DFT results

crystal & space group & case & experiment & functional & remark & result \\
\hline
Mg11Ba2Tl2Sb2F34 & #2 & - & - & DD-r2SCANH with spin-orbit coupling & - & calculated band gap Eg 7.95 eV \\
Ta2Zn3N3 & #166 & - & - & r2SCAN, for the best-conducting or the mean polarisation & above a zero of ε1 at 2.82 eV that is too damped to count & Epl of the lowest plasmon mode (best-conducting or average polarization) 15.32 eV \\
ordered Na0.5Li0.5Cl & #156 & - & - & r2SCAN & - & magnetic moment 0.00 μ_B/atom \\
V5Se2S6 & C2/m & - & - & Boltzmann equation in r2SCAN & without scattering by spins & highest-to-lowest directional ratio of lattice thermal conductivity κl at 300 K obtained by solving the BTE with r2SCAN force constants 1.83; r2SCAN BTE phonon thermal conductivity κph in the direction of poorest heat conduction at 300 K 5.63 W m⁻¹ K⁻¹; average lattice thermal conductivity at 300 K (r2SCAN) 8.41 W m⁻¹ K⁻¹ \\
TaTi4N5 & #87 & temperature: 300 & - & self-consistent phonons (a learned potential corrected by r2SCAN, on DFT's structure as the potential relaxed it when warm) & - & lowest static phonon frequency in the supercell at 300 K (SCPH, r2SCAN-corrected potential) 98 cm^-1; lowest cell-doubling ω_static (SCPH, 300 K, r2SCAN-corrected MLP) 105 cm^-1; static frequency of the lowest-lying zone-centre optic mode at 300 K by SCPH with an interatomic potential corrected to the r2SCAN level 135 cm^-1; anharmonicity score σ^A with quantum zero-point fluctuations at 300 K from SCPH using an r2SCAN-corrected machine-learned potential 0.21; SCPH volume V at T = 300 K with an interatomic potential corrected to the r2SCAN level 9.83 A^3/atom; vibrational free energy at 300 K from SCPH with an r2SCAN-corrected potential 47.6 meV/atom \\
Zr2KSbSe6 & #162 & temperature: 600, bands: hse06, doping: 21 & - & Boltzmann transport with scattering in proportion to the density of states (r2SCAN's bands fitted to HSE06's, with spin-orbit coupling) & - & Seebeck coefficient at 600 K and an electron concentration of 10²¹ cm⁻³ with a scattering rate proportional to the density of states -225 μV K⁻¹; p-type Seebeck coefficient S (p = 10²¹ cm⁻³, T = 600 K, τ⁻¹ ∝ DOS) 123 μV K⁻¹ \\
BaSbO3 (111) & #225 & - & - & r2SCAN & - & γ_surf 0.28 J/m^2 \\
palladium(IV) oxide (PdO2) & #136 & - & - & HSE06 & - & formation enthalpy -0.20 eV/atom \\
Pb5Hg11Ca2 & #156 & - & - & r2SCAN & - & magnetic moment 0.00 μ_B/atom \\
Ni2(PO4)F & P21/c & - & - & r2SCAN & - & cell volume per atom 11.6 A^3/atom \\
ordered Sn0.25Ge0.25Si0.5 & #122 & - & - & HSE06 & - & calculated smallest valence-to-conduction band separation at the same k-point 1.21 eV \\
Te2Se & P2/c & (102) surface & - & r2SCAN & - & γ_surf 0.09 J/m^2 \\
Na6Ho8O12(O2)3 & P21/c & - & - & r2SCAN0 & 4f levels left out & calculated smallest valence-to-conduction band separation at the same k-point 6.05 eV \\
NiPd(BO3)2 & R-3 & temperature: 300 & - & r2SCAN+U & without scattering by spins & phonon thermal conductivity κph in the direction where it is highest, from the Boltzmann equation with r2SCAN+U at 300 K 32.63 W m⁻¹ K⁻¹; orientation-averaged κph at 300 K with all elements monoisotopic (Boltzmann transport, r2SCAN with a Hubbard U correction) 29.60 W m⁻¹ K⁻¹; lattice thermal conductivity along the a axis at 300 K from the Boltzmann transport equation with r2SCAN+U 32.63 W m⁻¹ K⁻¹; b-axis lattice thermal conductivity κl at T = 300 K from Boltzmann transport theory at the r²SCAN+U level 32.63 W m⁻¹ K⁻¹; phonon thermal conductivity in the c direction at 300 K from the BTE with r2SCAN+U force constants 20.72 W m⁻¹ K⁻¹ \\
Tl11Nb3O15Te & #146 & - & - & HSE06 & - & calculated smallest valence-to-conduction band separation at the same k-point 3.30 eV; calculated E_gap with SO coupling 3.17 eV; density 6.57 g/cm^3; E_compound − E_competing phases 37 meV/atom \\
Ti2CuO5 & #15 & - & - & r2SCAN+U & - & maximum local moment m_max 0.71 Bohr magnetons; saturation magnetisation μ_0M_s 0.00 T; E(lowest non-FM order) − E(FM) -13 meV per magnetic atom \\
indium sesquiselenide (In2Se3) & #9 & temperature: 600, bands: hse06, carriers: electrons, doping: 19 & - & r2SCAN's bands fitted to HSE06's (with spin-orbit coupling) & - & band-gap energy of the bands employed, from HSE06 with spin-orbit coupling (SOC) 1.36 eV \\
ErHPo & #187 & - & - & HSE06 & 4f levels left out & calculated smallest valence-to-conduction band separation at the same k-point 2.20 eV \\
DyCsSb2Te5 & #62 & temperature: 300 & - & Boltzmann equation in r2SCAN+rVV10 & - & average κL at 300 K (BTE, r2SCAN) 0.54 W m⁻¹ K⁻¹; r2SCAN BTE phonon thermal conductivity κph in the direction of poorest heat conduction at 300 K 0.33 W m⁻¹ K⁻¹; highest-to-lowest directional ratio of lattice thermal conductivity κl at 300 K obtained by solving the BTE with r2SCAN force constants 2.92; mean relative phonon linewidth at 300 K (dispersion-corrected r2SCAN) 4.1 %; relative coherence contribution to the lattice thermal conductivity at 300 K (dispersion-corrected r2SCAN) 33 % \\
PbSb3OSe2S2F & #12 & - & - & r2SCAN+rVV10 & - & cell volume per atom 23.4 A^3/atom \\
ZnCo3 & #221 & - & - & r2SCAN & - & shear modulus 64 GPa; Young's modulus (Y) 171 GPa \\
AlGaHgSiAs4 & #113 & - & - & r2SCAN+rVV10 & - & largest principal value of the r2SCAN BTE lattice thermal conductivity tensor at 300 K 6.84 W m⁻¹ K⁻¹; lattice thermal conductivity relative to bulk for a grain size of 50 nm at 300 K (dispersion-corrected r2SCAN) 40 % \\
CoScB2O6 & #148 & temperature: 300 & - & Boltzmann equation in the hybrid HSE06 & - & average lattice thermal conductivity at 300 K (HSE06) 26.8 W m⁻¹ K⁻¹; lattice thermal conductivity along the least conductive direction at 300 K (BTE, HSE06) 20.91 W m⁻¹ K⁻¹; lattice thermal conductivity anisotropy ratio κ_max/κ_min at 300 K (BTE, HSE06) 1.42; average fractional linewidth Γ/ω at T = 300 K from the HSE06 phonon BTE 0.76 %; fractional contribution of the wave-like channel to κph at T = 300 K (BTE, HSE06 force constants) 1.06 % \\
ThSb2O7 (110) & #74 & - & - & r2SCAN & - & γ_surf 1.16 J/m^2 \\
Sc3PbTe6 & #12 & - & - & r2SCAN & - & magnetic moment 0.00 μ_B/atom \\
indium monoantimonide (InSb) & #55 & - & InSb (F-43m): formation enthalpy -30.5 kJ/mol, or -0.158 eV/atom (298.15 K) & r2SCAN+rVV10 & - & formation enthalpy -0.16 eV/atom \\
Hf3AlS6 & #141 & - & - & r2SCAN+rVV10 & - & density 6.16 g/cm^3; E_compound − E_competing phases 68 meV/atom; cohesive energy 5.82 eV/atom; N(EF) 0.39 per eV per atom \\
InCu & #194 & - & - & r2SCAN+rVV10 & - & magnetic moment 0.00 μ_B/atom \\
Nb3GdO6 & #182 & - & - & HSE06 & - & calculated band gap Eg 2.13 eV \\
copper dialuminide (CuAl2) & #64 & - & CuAl2 (I4/mcm): volume 14.96 Å³/atom (diffraction) & r2SCAN+rVV10 & - & cell volume per atom 15.2 A^3/atom \\
BaAs2O6 (11-24) & #193 & - & - & r2SCAN & - & γ_surf 0.66 J/m^2 \\
NbTaPo6 & #38 & spin-orbit: if heavy & - & Eliashberg theory (on r2SCAN's linear response, with PBEsol's spin-orbit correction) & - & Tc from the isotropic Eliashberg equations using r2SCAN with any SOC correction applied 1.5 K; anisotropic Eliashberg Tc (r2SCAN, with any spin-orbit correction) 1.7 K; electron-phonon coupling strength from r²SCAN with any correction for spin-orbit interaction 0.59; α²F-weighted log-average phonon energy from r2SCAN, including any correction for SOC 9.4 meV; γ (r2SCAN, with SOC correction if any) 19.48 mJ/(mol K²); clean-limit London penetration depth (r2SCAN, with any spin-orbit correction) 112 nm \\